| crystal | space group | system | theory | remark | result | observed |
|---|---|---|---|---|---|---|
| NbC | P6₃/mmc, #194 | - | SCAN | doubtful: it includes the strain energy of another functional's geometry | ΔE relative to the B1 phase 109.4 meV per atom | - |
| Be₃Cd₂Zn₂S₇ | R3m, #160 | - | GGA-PBEsol | - | average volume per atom 18.4 Å³ per atom | - |
| GeSb₂Se₄ | - | free-standing 2D crystal | HSE06@PBE | - | calculated energy band gap 0.49 eV | - |
| WMo₃N₄ | C2/m, #12 | - | r²SCAN | - | unit-cell edge length a 12.39 Å; lattice parameter b 2.848 Å; unit-cell edge length c 4.943 Å; calculated density 10.95 g/cm3; average nearest-neighbor distance ⟨d_NN⟩ 2.157 Å; angle between the a and c axes of the conventional cell 113.3 deg | - |
| Ga2Al3P2As3 | Imm2 | -3% biaxial strain in the (100) plane | HSE06@PBE | - | calculated E_g^dir 1.903 eV | - |
| WTe2 | - | sheet | HSEsol | doubtful: the step to a band edge, which was taken from another method's bands, may not hold here | calculated E_g^dir 1.757 eV | - |
| In₂Ga | P6̄2m, #189 | - | r²SCAN | doubtful | mean density of states in a window of roughly ±0.2 eV centred on E_F 0.384 states/eV per atom | - |
| NaInO2 | R-3m | +0.8% biaxial strain in the (0001) plane | GGA-PBE | - | electron band mass 0.26 m0 | - |
| GeSi₃ | R3m, #160 | -1% biaxial strain in the (0001) plane | PET-OMat-S (machine-learned potential) | - | energy relative to the unstrained structure 2.598 meV per atom; average of the two in-plane principal stresses (tension taken as positive) -1.997 GPa | - |
| Sc₂GaAlO₆ | R3, #146 | - | GGA-PBEsol | - | calculated density 4.548 g/cm3; average nearest-neighbor distance ⟨d_NN⟩ 1.956 Å; unit-cell edge length a 5.102 Å; unit-cell edge length c 13.73 Å; average nearest-neighbor distance at the 6-coordinate Sc site 2.104 Å | - |
| ZnPbSeTe | P3m1 | - | GGA-PBE | - | calculated density 5.902 g/cm3; average nearest-neighbor distance ⟨d_NN⟩ 2.716 Å; unit-cell edge length a 4.189 Å; unit-cell edge length c 8.869 Å; average nearest-neighbor distance at the 4-coordinate Pb site 3.156 Å | - |
| TaReMo2P4 | Pmm2 | - | MACE-MPA-0 (machine-learned potential) | - | average volume per atom 14.2 Å³ per atom | - |
| Na₄SrCS | P6̄m2, #187 | - | PBEsol+SOC | - | calculated energy band gap 0.00 eV | - |
| Mg₃P₂ | P3̄m1, #164 | - | GGA-PBE | - | ΔH_f -0.65 eV atom⁻¹ | Mg3P2 (Ia-3): formation enthalpy = -464.42 kJ/mol (298 K) |
| GaAl₂B₃As₆ | P3m1, #156 | - | GGA-PBEsol | - | elastic constant C44 44.60 GPa; Hill-averaged Poisson ratio 0.240; empirical-model Hv 8.598 GPa; longitudinal sound velocity v_l (polycrystalline) 5.974 km/s; transverse elastic wave velocity in the polycrystal 3.492 km/s; Debye temperature from elastic constants 440.4 K | - |
| Ni₂₀B₆Sn₃ | Fm3̄m, #225 | -3% uniaxial strain along [111] | GGA-PBEsol | doubtful | energy relative to the unstrained structure 7.447 meV per atom; σ (uniaxial, tension positive) -7.950 GPa | - |
| TiGeO₄ | Cmmm, #65 | -0.5% biaxial strain in the (010) plane | HSEsol | - | calculated E_g^dir 2.817 eV | - |
| ZnIn2Te4 | I-4 | at 6 GPa | r²SCAN | - | direction-averaged hole mass m_h (harmonic mean) 0.204 m0 | - |
| MgGeO₃ | P4mm, #99 | - | revPBE+D3(BJ) | - | average volume per atom 11.3 Å³ per atom | MgGeO3 (C2/c): volume = 10.88 Å³/atom (293 K, diffraction) |
| Pt₁₀AuAlP₂ | Pmmm, #47 | - | AM05 | - | calculated energy band gap 0.00 eV | - |
| SbO₂ | P4₂/mnm, #136 | - | MS2 | doubtful: it includes the strain energy of another functional's geometry | ΔE relative to C2/c 227.9 meV per atom | - |
| GeSnSe₄ | Imma, #74 | - | MS2 | - | calculated energy band gap 0.00 eV | - |
| MnCoOS | Cm, #8 | +1% uniaxial strain along [010] | GGA-PBE | - | unit-cell edge length a 5.955 Å; lattice parameter b 3.326 Å; unit-cell edge length c 5.594 Å; calculated density 4.885 g/cm3; average nearest-neighbor distance ⟨d_NN⟩ 2.007 Å; shortest bond length from Mn to its first coordination sphere 1.999 Å | - |
| VSeTe | - | free-standing 2D crystal, +2% uniaxial strain along a shortest lattice vector | GGA-PBEsol | doubtful: the gap is so narrow that the bands may be inverted | direction-averaged hole mass m_h (harmonic mean) 0.960 m0 | - |
| Ti₄SSeTe₆ | Pm, #6 | - | rev-vdW-DF2 | - | average volume per atom 25.6 Å³ per atom | - |
| cubic perovskite CaSnO3 | Pm-3m | - | vdW-DF | doubtful | direction-averaged hole mass m_h (harmonic mean) 1.129 m0 | - |
| Pt₁₀GaAlP₂ | Pmmm, #47 | +3% uniaxial strain along [100], other dimensions held | WC | - | calculated energy band gap 0.00 eV | - |
| h-BN | P6₃/mmc, #194 | +2.4% uniaxial strain along [11-20] | LDA | doubtful | direction-averaged hole mass m_h (harmonic mean) 0.981 m0 | - |
| EuPdCdHg | F-43m | - | MACE-MPA-0 (machine-learned potential) | - | ΔH_f -0.43 eV atom⁻¹ | - |
| Mg₁₀TlGa | C2, #5 | - | PET-MAD-S 1.6 (machine-learned potential) | - | ΔH_f -0.02 eV atom⁻¹ | - |
| SnSi₃ | P4̄m2, #115 | -1.5% biaxial strain in the (001) plane | PET-OMat-S (machine-learned potential) | - | average volume per atom 23.4 Å³ per atom | - |
| CuAu-I ordered InGaAs₂ | P4̄m2, #115 | -1.5% biaxial strain in the (001) plane | vdW-DF-C09 | - | lowest zone-centre optic mode frequency (negative when imaginary) 58.45 1/cm | - |